When Co2Rb3H9 [R3m] is calculated with r²SCAN, the average volume per atom is 14.4 Å3/atom.

When BiF3 [Imm2] is calculated with vdW-DF-cx, the average volume per atom is 14.4 Å3/atom. In the lab, BiF3 (Fm-3m) shows a volume of 12.09 Å³/atom (295 K, diffraction).

We ran LDA on MoRbO3F [P2/m] and found that its average volume per atom is 16.0 Å3/atom.

When In4RbBr5 [P4/mmm] is calculated with r2SCAN+rVV10, the average volume per atom is 30.9 Å3/atom.

We ran r²SCAN on Li5AsO5 [C2/m] and found that its average volume per atom is 8.6 Å3/atom.

We ran r²SCAN on LiMgSn4 [P4/mmm] and found that its average volume per atom is 23.9 Å3/atom.

When HoCa2SbO6 [Pc] is calculated with r²SCAN, the average volume per atom is 12.9 Å3/atom.

We ran r²SCAN on SnInNaO4 [Pnma] and found that its average volume per atom is 12.4 Å3/atom.